When Hg2Cd2SeSTe2 (Pmm2) is calculated with DFT (PBEsol), the V/N is 30 Å3/atom.
When CuAu-ordered Ga2AsSb (P-4m2) (+2% biaxial strain in the (001) plane) is calculated with PBE+D3(BJ), the V/N is 27 Å3/atom.
When NiPd (R-3m) is calculated with MACE-MPA-0 (machine-learned potential), the V/N is 13 Å3/atom.
When MnCoS (F-43m) is calculated with revTPSS, the V/N is 13 Å3/atom.
Experimentally, CuSc (Pm-3m) has a volume of 17.26 Å³/atom (diffraction). When CsCl-type CuSc is calculated with MACE-MPA-0 (machine-learned potential), the V/N is 17 Å3/atom.
We ran DFT (PBEsol) on FeCoO$_2$ (P4/mmm) (-0.75% (001) biaxial strain) (remark: not the ground state) and found that its V/N is 9 Å3/atom.
When Gd$_2$Y$_6$Rh$_5$B$_{12}$ (C2/m) is calculated with PBE+U, the V/N is 15 Å3/atom.
As measured, CuGaO2 (R-3m) has a volume of 11.32 Å³/atom (diffraction). When 2H-CuGaO2 (P63/mmc) is calculated with DFT (PBE), the V/N is 11 Å3/atom.
We ran DFT (r2SCAN) on PbBiFeTiO$_6$ (Imm2) (+2% (001) biaxial strain) and found that its V/N is 13 Å3/atom.
When Ta$_2$TiVSi$_4$ (P2/m) is calculated with PET-OMat-S (machine-learned potential), the V/N is 16 Å3/atom.
We ran DFT (PBEsol) on Ag2Li4BiSb (P4/nmm) (-0.5% uniaxial strain along [100]) and found that its V/N is 18 Å3/atom.
When A15 V$_3$Ni is calculated with DFT (PBEsol), the V/N is 12 Å3/atom.